Simulation summary

Formula; Symmetry; Case; Method; Remark; Result; experimental value
Ti2Hf3S10; -; substitutional Cl on the S site (ClS) (site 3 of 5) in a sheet, 1 out of 20; hybrid DFT (HSE06); doubtful: the k-mesh, or the interpolation on it, may be too coarse; calculated largest energy gap near the Fermi level 0.862 eV; -
orthorhombic Mg2SiO4; Cmc2_1, no. 36; -; r2SCAN0; -; "calculated largest energy gap near the Fermi level 8.127 eV; calculated E_gap (HOMO-LUMO) 8.127 eV"; Mg2SiO4 (forsterite, Pnma): band gap = 8.8 eV
K2ThF6; P-62m; Rb substituting for K, 1 in 12; hybrid DFT (HSE06); -; "calculated largest energy gap near the Fermi level 8.897 eV; calculated E_gap (HOMO-LUMO) 8.897 eV"; -
rhombohedral Cd6MgSeTe6; R3m, no. 160; -; TASK; -; "calculated largest energy gap near the Fermi level 2.041 eV; calculated E_gap (HOMO-LUMO) 2.041 eV"; -
orthorhombic Fe2BiScO6; Amm2, no. 38; neutral O vacancy (VO) (next to 2 Fe and 1 Sc), 30-atom simulation cell; DSH; not the ground state; "calculated largest energy gap near the Fermi level 3.414 eV; calculated E_gap (HOMO-LUMO) 3.414 eV; net spin magnetic moment per cell 28 Bohr magnetons; largest single-site spin moment (m_max) 4.210 Bohr magnetons"; -
MgZn2WO6; R3; -; hybrid DFT (HSE06); -; "calculated largest energy gap near the Fermi level 4.183 eV; calculated E_gap (HOMO-LUMO) 4.183 eV"; -
hexagonal BeNaP; P6_3/mmc, no. 194; neutral P-on-Be antisite defect (PBe), 54-atom simulation cell; hybrid DFT (HSE06); -; "calculated largest energy gap near the Fermi level 1.503 eV; calculated E_gap (HOMO-LUMO) 0.000 eV"; -
Ca2MgS3; P-3m1; -; DD-r2SCANH; -; "calculated largest energy gap near the Fermi level 4.305 eV; calculated E_gap (HOMO-LUMO) 4.305 eV"; -
rhombohedral BiSc2NaO6; R3, no. 146; substitutional Ca on the Na site (CaNa), 1 out of 4; r2SCAN+rVV10; doubtful: the moment doesn't fit the electron count, so bands are partly filled on this k-mesh; "calculated largest energy gap near the Fermi level 2.702 eV; calculated E_gap (HOMO-LUMO) 0.000 eV"; -
monoclinic Ge5Si3; Pm, no. 6; neutral Si-on-Ge antisite defect (SiGe) (site 5 of 5), 32-atom simulation cell; TM; -; "calculated largest energy gap near the Fermi level 0.289 eV; calculated E_gap (HOMO-LUMO) 0.289 eV"; -
rhombohedral Zn4SSeTe2; R3m, no. 160; neutral Te vacancy (VTe) (site 2 of 2), 32-atom simulation cell; DD-PBE0; -; "calculated largest energy gap near the Fermi level 1.277 eV; calculated E_gap (HOMO-LUMO) 1.277 eV"; -
NiTiO3; R3c; As substituting for O, 1 in 24; hybrid DFT (HSE06); not the ground state; "calculated largest energy gap near the Fermi level 1.398 eV; calculated E_gap (HOMO-LUMO) 1.398 eV; net spin magnetic moment per cell 15 Bohr magnetons; largest single-site spin moment (m_max) 1.741 Bohr magnetons"; -
trigonal V2Ag2MgBaO8; P-3, no. 147; substitutional Zr on the vanadium site (Zr_V), 16.7% Zr substitution; hybrid DFT (HSE06); -; "calculated largest energy gap near the Fermi level 2.771 eV; calculated E_gap (HOMO-LUMO) 1.174 eV; net spin magnetic moment per cell 1 Bohr magnetons; largest single-site spin moment (m_max) 0.427 Bohr magnetons"; -
GaAlBN3; Cc; neutral B vacancy, 36-atom cell; DD-r2SCANH; doubtful: the cell, or its vacuum, may be too small for this result; "calculated largest energy gap near the Fermi level 2.138 eV; calculated E_gap (HOMO-LUMO) 2.138 eV; net spin magnetic moment per cell 1 Bohr magnetons; largest single-site spin moment (m_max) 0.618 Bohr magnetons"; -
LiLa2AuO2Se2; P-4m2; neutral Au vacancy, 32-atom cell; hybrid DFT (HSE06); -; "calculated largest energy gap near the Fermi level 2.332 eV; calculated E_gap (HOMO-LUMO) 0.000 eV"; -
trigonal Al3GaIn2As6; P3m1, no. 156; -; DD-RSH-CAM; -; "calculated largest energy gap near the Fermi level 1.325 eV; calculated E_gap (HOMO-LUMO) 1.325 eV"; -
trigonal Sc2H2ClBr3; P3m1, no. 156; neutral Sc vacancy (VSc) (site 1 of 2), 32-atom simulation cell; r2SCAN+D3(BJ); doubtful; calculated largest energy gap near the Fermi level 1.100 eV; -
wurtzite GaP; P6_3mc, no. 186; -; BEEF-vdW; -; "calculated largest energy gap near the Fermi level 1.393 eV; calculated E_gap (HOMO-LUMO) 1.393 eV"; GaP (wurtzite, P63mc): band gap = 2.13 eV (nanostructure, 4 K)
rhombohedral VAgF6; R-3, no. 148; -; DFT (PBEsol); -; "calculated largest energy gap near the Fermi level 1.105 eV; calculated E_gap (HOMO-LUMO) 1.105 eV"; -
CaSO4; P6422; V substituting for S, 1 in 6; DD-r2SCANH; -; "calculated largest energy gap near the Fermi level 4.448 eV; net spin magnetic moment per cell 1 Bohr magnetons; largest single-site spin moment (m_max) 0.435 Bohr magnetons"; -
rhombohedral BiLi6KO6; R-3m, no. 166; substitutional Sb on the Bi site (SbBi), 1 out of 4; DFT (LDA); -; "calculated largest energy gap near the Fermi level 1.899 eV; calculated E_gap (HOMO-LUMO) 1.899 eV"; -
orthorhombic InMg2PN4; Pmn2_1, no. 31; substitutional Hg on the In site (HgIn), 1 out of 8; HISS; -; "calculated largest energy gap near the Fermi level 2.005 eV; calculated E_gap (HOMO-LUMO) 1.824 eV; net spin magnetic moment per cell 1 Bohr magnetons; largest single-site spin moment (m_max) 0.513 Bohr magnetons"; -
NiCN2; Cmcm; As substituting for N, 1 in 16; hybrid DFT (HSE06); doubtful; calculated largest energy gap near the Fermi level 1.757 eV; -
Ca2BiSbO6; R3; Pb substituting for Bi, 1 in 4; DFT (r2SCAN); -; "calculated largest energy gap near the Fermi level 2.040 eV; calculated E_gap (HOMO-LUMO) 0.312 eV"; -
tetragonal CdBeGe2As4; I-4, no. 82; substitutional Si on the Ge site (SiGe) (site 1 of 2), 1 out of 10; hybrid DFT (HSE06); -; "calculated largest energy gap near the Fermi level 1.119 eV; calculated E_gap (HOMO-LUMO) 1.119 eV"; -
Hg6S5Te; C2; As substituting for S (site 3 of 3), 1 in 15; DFT (r2SCAN); -; "calculated largest energy gap near the Fermi level 0.971 eV; calculated E_gap (HOMO-LUMO) 0.000 eV"; -
hexagonal perovskite Ta4Ba5O15; -; substitutional Br on the O site (BrO) (site 3 of 3), 1 out of 15; DFT (r2SCAN); -; "calculated largest energy gap near the Fermi level 3.200 eV; calculated E_gap (HOMO-LUMO) 0.000 eV"; Ta4Ba5O15 (P-3m1): band gap = 4.06 eV (undoped)
orthorhombic ZnBeI4; I222, no. 23; substitutional Cd on the Zn site (CdZn), 1 out of 8; DFT (r2SCAN); -; "calculated largest energy gap near the Fermi level 3.670 eV; calculated E_gap (HOMO-LUMO) 3.670 eV"; -
monoclinic InScYN3; P2/m, no. 10; neutral In-on-Y antisite defect (InY), 24-atom simulation cell; mBEEF; -; "calculated largest energy gap near the Fermi level 1.889 eV; calculated E_gap (HOMO-LUMO) 1.889 eV"; -
trigonal Zn4CdMgO6; P3, no. 143; -; evGW0@r2SCAN; -; "calculated largest energy gap near the Fermi level 2.245 eV; calculated E_gap (HOMO-LUMO) 2.245 eV"; -
orthorhombic AlYO3; -; substitutional Pb on the Y site (PbY), 1 out of 8; hybrid DFT (HSE06); -; "calculated largest energy gap near the Fermi level 4.470 eV; calculated E_gap (HOMO-LUMO) 1.058 eV; net spin magnetic moment per cell 1 Bohr magnetons; largest single-site spin moment (m_max) 0.220 Bohr magnetons"; -
trigonal RbGeO6I; P312, no. 149; -; DD-r2SCANH; -; "calculated largest energy gap near the Fermi level 6.583 eV; calculated E_gap (HOMO-LUMO) 6.583 eV"; -